Calculated properties

[DFT (PBE)] Hf3Zr3O2 in P321 (remark: doubtful: it includes the strain energy of another functional's geometry): ΔEf = -1.36 eV per atom
[hybrid DFT (HSE06)] PbTe, (001) film, about 10 Å thick: ionization potential = 4.75 eV
[DFT (PBE)] CuPt-ordered InAlP2, substitutional lead impurity at the indium site, 1 in 7: theoretical largest eigenvalue gap in the neighborhood of the Fermi level = 0.733 eV, theoretical HOMO-LUMO energy gap ΔEHL = 0.000 eV; vs experimental value: In0.5Al0.5P (zincblende random alloy, F-43m): smallest direct gap 2.6 eV (film, low-temperature optical absorption)
[DFT (PBE)] (110)-oriented chalcopyrite magnesium germanium phosphide surface, 4.1 Å film: E_surf = 0.58 J m⁻²
[DFT (PBEsol)] Li2NiO2 in Immm, #71, neutral lithium vacancy, 45-atom cell, from the pure elements: ΔEf = 2.46 eV
[PBEsol+D3] CaFCl in P4/nmm, neutral Cl vacancy, under +0.75% of biaxial strain in the (001) plane, 24-atom cell, from the pure elements (remark: doubtful: it includes the strain energy of another functional's geometry): ΔEf = 5.03 eV
[DFT (r2SCAN)] (010)-oriented SnPb2Mg3Se6 surface in C2/m, #12, 6.2 Å film: ionization potential = 3.99 eV
[DFT (r2SCAN)] BaSr2Zr2SnO9 in Cmmm, #65: ρ = 5.915 g/cm³, average nearest-neighbour interatomic distance = 2.227 Å, unit cell dimension a = 5.845 Å, b = 17.54 Å, lattice constant c = 4.151 Å, mean Ba–neighbor distance (12 nearest neighbors) = 2.948 Å
[DFT (r2SCAN)] (110)-oriented CoNiSi4 surface in C2/m, #12, 10.8 Å film: E_surf = 2.03 J m⁻²
[HSE06@PBE] zinc-blende CdSe in F-43m, (110) surface, 6.5 Å film: electron affinity = 3.89 eV; vs experimental value: CdSe (P63mc): electron affinity 4.95 eV (approximate value)
[r2SCAN+D3(BJ)] Hf2TiS6 in C2/m, #12, neutral hafnium vacancy, 27-atom cell (remark: doubtful: the moment doesn't fit the electron count, so bands are partly filled on this k-mesh): total spin moment ms of the cell = 2.58 Bohr magnetons, largest local spin magnetic moment μ_spin = 0.395 Bohr magnetons
[DFT (PBEsol)] vacancy-ordered double perovskite cesium tellurium chloride: unit cell dimension a = 10.44 Å, ρ = 3.538 g/cm³, average nearest-neighbour interatomic distance = 2.800 Å, shortest interatomic contact = 2.546 Å; vs experimental value: a = 10.47 Å (K2PtCl6 type (J1_1)), density 3.51 g/cm³ (cubic)
[PBE+D3(BJ)] diamond (carbon), neutral interstitial hydrogen atom, 32-atom cell, from the pure elements (remark: doubtful: it includes the strain energy of another functional's geometry): ΔEf = 4.87 eV
[HSE06@PBE] LiAsSe2 in C2/m, #12, substitutional phosphorus impurity at the arsenic site, 1 in 8 (remark: doubtful: the step to a band edge, which was taken from another method's bands, may not hold here): theoretical largest eigenvalue gap in the neighborhood of the Fermi level = 0.275 eV, theoretical HOMO-LUMO energy gap ΔEHL = 0.275 eV; vs experimental value: undoped LiAsSe2 (Cc): band gap 1.11 eV (powder)
[DFT (LDA)] 4H-lead iodide in P63mc, #186, freestanding sheet, 3 layers: electron affinity = 3.93 eV
[DFT (r2SCAN)] BaSrTiPbO6 in Pmm2 (remark: doubtful): hole effective mass (harmonic mean over directions) = 1.243 m_0
[DFT (PBE)] (001)-oriented epsilon-dititanium nitride surface in P42/mnm, #136, 7.5 Å film: work function Φ = 3.15 eV
[DFT (r2SCAN)] (11-20)-oriented SrCu2Ga surface in R-3m, #166, 8.5 Å film (remark: doubtful: it includes the strain energy of another functional's geometry): E_surf = 1.05 J m⁻²
[r2SCAN+rVV10] LiIrGa2, (110) slab, about 8 Å thick, with Mg for the outermost Li: work function Φ = 3.96 eV
[DFT (PBE)] (010)-oriented Hg3Zn2SeTe4 surface in Cm, #8, 4.5 Å film: E_surf = 0.11 J m⁻²
[DFT (PBE)] 6H-perovskite LiBa3Ru2O9 (remark: not the ground state): unit cell dimension a = 5.827 Å, lattice constant c = 14.33 Å; vs experimental value: a = 5.782, c = 14.149 Å (293 K, diffraction)
[DFT (LDA)] hexagonal YH3O3: V/N = 8.0 A^3/atom; vs experimental value: volume 8.59 Å³/atom (diffraction)
[PW91] (100)-oriented CsRbSe surface in P4/nmm, #129, 11.5 Å film (remark: doubtful: it includes the strain energy of another functional's geometry): E_surf = 0.24 J m⁻²
[DFT (PBEsol)] (010)-oriented SnSiGe2 surface in Fmm2, #42, 4.9 Å film, hydrogen-capped: ionization potential = 4.97 eV